Computed values

As measured, unstrained ZnGeP2 (I-42d) has a band gap of 2.1 eV (single crystal, 300 K). Calculations on chalcopyrite ZnGeP2 (-1% biaxial strain in the (110) plane) with HSE yield a computed band-gap energy of 1.93 eV.

With LAK, we obtain for HfPd2Cu (P4/mmm) a computed band-gap energy of 0.00 eV.

Measurements on CuInTe2 (I-42d) find a band gap of 0.93 eV (polycrystal, 295 K, diffuse reflectance). With r²SCAN0, we obtain for CuInTe2 (I-42d) a computed band-gap energy of 1.84 eV.

Experiment gives Mg2GeO4 (spinel, Fd-3m) an optical gap of 5.1 eV (film, spectroscopic ellipsometry). With DFT-LDA, we obtain for Mg2GeO4 (Fd-3m) a computed band-gap energy of 3.30 eV.

Calculations on C4Cl3CoO4Pb (R3) with DFT-LDA yield a computed band-gap energy of 1.90 eV.

With HSE, we obtain for Ba2GeSe4 (P21/m) a computed band-gap energy of 2.48 eV.

Calculations on ScAl5B2N8 (P3m1) with HSE yield a computed band-gap energy of 3.45 eV.

Calculations on Hf3TiBi2As2 (P-3m1) (P-3m1 order with 50% unlike pairs) with r²SCAN+SOC yield a computed band-gap energy of 0.00 eV.

Calculations on CuGe2O5 (P-1) with BLYP+D3(BJ) yield a computed band-gap energy of 0.26 eV.

With GW (G0W0@r²SCAN), we obtain for Ge4Se3Te (Pm) (+0.8% uniaxial strain along [010]) a computed band-gap energy of 1.03 eV.

Calculations on La6In2GaGe (F222) with rMS-RPBEl yield a computed band-gap energy of 0.00 eV.

With HSE, we obtain for Hg4SSe2Te (R3m) (-0.75% biaxial strain in the (10-10) plane) a computed band-gap energy of 0.00 eV.